| compound | space group | functional | bulk modulus B [GPa] | experimental value |
|---|---|---|---|---|
| α-chromic oxide | - | PBE+D3 | 214 | bulk modulus 224 GPa (corundum) |
| pyrope garnet Mg₃Al₂Si₃O₁₂ | - | r2SCAN, Reuss's bound at 300 K | 167 | bulk modulus 177 GPa (298 K, adiabatic) |
| Mg₇Si₄O₁₄(OH)₂ | C2 | DFT-HSE06 | 143 | Mg1.75SiH0.5O4 (alloy, wadsleyite, Imma): bulk modulus 153 GPa (single crystal, hydrous; K0' fixed at 4, single-crystal X-ray diffraction) |
| EuB6 | Pm-3m | vdW-DF3-opt2 | 159 | bulk modulus 141 GPa |
| wurtzite zinc(II) oxide | - | DFT-HSE06 | 145 | bulk modulus 139.4 GPa (zincite, polycrystal, 298 K, adiabatic, 99% dense, ultrasonic interferometry) |
| cubic potassium tantalum oxide | - | RPBE | 175 | bulk modulus 230 GPa |
| zirconium dodecaboride | Fm3̄m | RPBE | 226 | bulk modulus 234 GPa (from elastic constants measured at low temperature) |
| rock-salt NaCl | Fm-3m | r2SCAN, Reuss's bound at 300 K | 24 | bulk modulus 24.1 GPa |
| CsMnBr3 | P63/mmc | MS2 | 14 | - |
| BaMn₂P₂ | I4/mmm | r2SCAN+D3 | 57 | - |
| magnesite (magnesium carbonate) | - | DFT-PBEsol | 111 | bulk modulus 107 GPa (calcite structure, powder, 300 K, high-pressure energy-dispersive XRD) |
| AlB2-type CrB2 | P6/mmm | B3LYP, Reuss's bound, as under hydrostatic pressure | 217 | bulk modulus 228 GPa |